First-principles data

- CdI2-type IrTe<sub>2</sub>: PBE+D3(BJ) atomic volume 23.7 Å³/atom [experimental value: IrTe2 (C2): volume 23.77 Å³/atom (100 K, diffraction)]
- trigonal Ca<sub>2</sub>AsCl [No. 156]: MS2 atomic volume 30.2 Å³/atom
- monoclinic Zn<sub>2</sub>Cd<sub>2</sub>S<sub>3</sub>Se [No. 8]: PET-OMAD-S (machine-learned potential) atomic volume 22.6 Å³/atom
- Hf3Rh3Si2Ge [P-6]: PBEsol atomic volume 15.6 Å³/atom
- orthorhombic BaNiF<sub>4</sub> [No. 36]: PET-OMat-S (machine-learned potential) atomic volume 15.3 Å³/atom [experimental value: volume 14.59 Å³/atom (296 K, diffraction)]
- trigonal ScAlB<sub>2</sub>N<sub>4</sub> [No. 156]: PBEsol atomic volume 9.0 Å³/atom
- triclinic KNaLi<sub>6</sub>Pb<sub>2</sub>O<sub>8</sub> [No. 1]: MACE-MPA-0 (machine-learned potential) atomic volume 12.6 Å³/atom
- monoclinic Hf<sub>3</sub>ZrS<sub>5</sub>Se<sub>3</sub> [No. 6]: PBE+D3(BJ) atomic volume 22.7 Å³/atom
- monoclinic ordered Ta<sub>0.5</sub>Nb<sub>0.5</sub>W [No. 15]: PET-OMAD-S (machine-learned potential) atomic volume 16.5 Å³/atom
- orthorhombic ordered PdGe<sub>0.5</sub>Si<sub>0.5</sub> [No. 31]: PET-OMat-S (machine-learned potential) atomic volume 15.8 Å³/atom
- rhombohedral TiSiC<sub>2</sub> [No. 160]: PBE atomic volume 11.8 Å³/atom
- monoclinic PdPtHgTe<sub>3</sub> [No. 12]: PBEsol atomic volume 24.0 Å³/atom
- rhombohedral Ga<sub>2</sub>SbBi [No. 160]: r2SCAN atomic volume 30.4 Å³/atom
- monoclinic ZrNbMo<sub>4</sub>S<sub>12</sub> [No. 8]: PBE+D3(BJ) atomic volume 17.8 Å³/atom
- orthorhombic AgBF<sub>4</sub> [No. 63]: r2SCAN atomic volume 13.4 Å³/atom [experimental value: AgBF4 (Pnma): volume 12.09 Å³/atom (diffraction)]
- α-cristobalite SiO<sub>2</sub> [No. 96]: LDA atomic volume 14.1 Å³/atom [experimental value: volume 14.27 Å³/atom (diffraction)]